Simulation summary

Calculations on AgNa₅As₂ in R3̄m, rhombohedral with PBEsol yield a formation energy per atom of -0.35 eV atom⁻¹.

Calculations on NiCr₃ in Pm3̄n, cubic with PBEsol+DMFT yield a largest local d moment surviving at long times in the paramagnet of 0.325 μB, a maximum equal-time d-shell moment of 2.014 μB and a QP mass enhancement of 1.419.

With rev-vdW-DF2, we obtain for LuInS3 in Cmc21 (on the lattice of ScInS3) a median ħω of optical transitions of 5.241 eV.

With mTASK, we obtain for Ga₃In₅P₄As₄ in Cm, monoclinic (+0.5% isotropic strain within the (010) plane) a computed Eg of 1.24 eV.

Calculations on SnGaPt₄Y₄ in P4/mnc, tetragonal with PBEsol yield a mean atomic volume of 20.9 Å³ per atom.

With WC, we obtain for BaBiN3 in Pm-3m a mean atomic volume of 16.8 Å³ per atom.

With r2SCAN+D3(BJ), we obtain for Mo₂TiS₆ in Cm, monoclinic (+1% isotropic strain within the (100) plane) a lattice parameter a of 12.19 Å, a lattice parameter b of 3.246 Å, a lattice constant c of 9.664 Å, a ρ of 4.366 g/cc, an average nearest-neighbor distance ⟨dNN⟩ of 2.397 Å and a shortest center-to-vertex distance in the Mo coordination polyhedron of 2.371 Å.

Calculations on MoMnIrGe in F-43m with LDA yield a near-Fermi-level density of states (DOS, window half-width ≈ 0.2 eV) of 0.348 states/eV per atom, a mean Fermi velocity ⟨vF⟩ of 3.431 10⁵ m/s, a near-EF spin polarization of 31.42 %, a modulus of rigidity (Hill average) of 99.17 GPa, a polycrystalline Young's modulus (Hill) of 264.5 GPa and an elastic stiffness constant C11 of 366.1 GPa.

With rigid-ion Morse (force field), we obtain for Sr3Sc2O6 in I4/mmm a bulk modulus B0 of 106 GPa.

Calculations on C₁₆H₁₁IO in P1, triclinic with TM (remark: doubtful) yield an effective mass of electrons of 5.46 m_e.

Measurements on unstrained Fe2B (tetragonal CuAl2-type, I4/mcm) find an ordered moment of 1.9 μB (for Fe). Calculations on Fe₂B in I4/mcm, tetragonal (+2.4% isotropic strain within the (001) plane) with r2SCAN+rVV10 yield a near-Fermi-level density of states (DOS, window half-width ≈ 0.2 eV) of 0.482 states/eV per atom, a near-EF spin polarization of -53.89 % and a maximum site-projected spin moment of 2.491 μB.

With r2SCAN, we obtain for Zn₇Hf in Fm3̄m, cubic a mean atomic volume of 15.7 Å³ per atom.

Calculations on Ni₄Pt₂Fe in C2/m, monoclinic with PBEsol yield a near-Fermi-level density of states (DOS, window half-width ≈ 0.2 eV) of 1.245 states/eV per atom, a near-EF spin polarization of -64.55 % and a maximum site-projected spin moment of 2.903 μB.

With PBEsol, we obtain for MgCd2SSe2 in Cmc21 a formation energy per atom of -0.83 eV atom⁻¹.

With LDA, we obtain for Zn₄CuMgO₆ in P3, trigonal a magnetic moment of 0.08 μB per atom.

With r2SCAN, we obtain for TaRb₃Te₄ in I4̄3m, cubic (+1.2% isotropic strain within the (001) plane) a mean atomic volume of 44.5 Å³ per atom.

Calculations on InFe in P6/mmm, hexagonal (↑↑↓ spin order) with r2SCAN (remark: doubtful) yield a total energy with respect to the ferromagnetically initialised state of 252.3 meV per Fe atom.

With PBEsol, we obtain for Ga₂Al₂N₃As in P3m1, trigonal a formation energy per atom of -0.57 eV atom⁻¹.

Calculations on Co3PtNi2 in P3m1 with HSE06 yield a computed Eg of 0.00 eV.

With PET-MAD-S 1.6 (machine-learned potential), we obtain for Cd3NbAu4 in P4/mmm (on the lattice of Mg3NbAu4) a modulus of rigidity (Hill average) of 25.71 GPa, a polycrystalline Young's modulus (Hill) of 72.97 GPa, an elastic stiffness constant C11 of 159.7 GPa, an elastic stiffness constant C12 of 138.6 GPa, an elastic stiffness constant C13 of 151.9 GPa and an elastic stiffness constant C33 of 162.3 GPa.

With PBEsol+D3(BJ), we obtain for SrGeF in R3̄m, rhombohedral (remark: doubtful: it includes the strain energy of another functional's geometry) a formation energy per atom of -2.26 eV atom⁻¹.

Calculations on CuTcF₆ in R3̄, rhombohedral (-1.5% isotropic strain within the (0001) plane) with OFR2 (remark: doubtful: the average over energy may be far from the value at the Fermi level itself, and can even change the other way) yield a near-Fermi-level density of states (DOS, window half-width ≈ 0.2 eV) of 1.458 states/eV per atom.

Calculations on In₃Se₄ in R3̄m, rhombohedral (P = 2 GPa) with BEEF-vdW yield a near-Fermi-level density of states (DOS, window half-width ≈ 0.2 eV) of 0.178 states/eV per atom.

When TaBiBa2O6 (R-3) is measured, the band gap is 3.2 eV (film, 40 nm, optical absorption). With HSE06@PBE, we obtain for TaBiBa₂O₆ in Pmm2, orthorhombic a computed minimum direct band gap of 3.342 eV.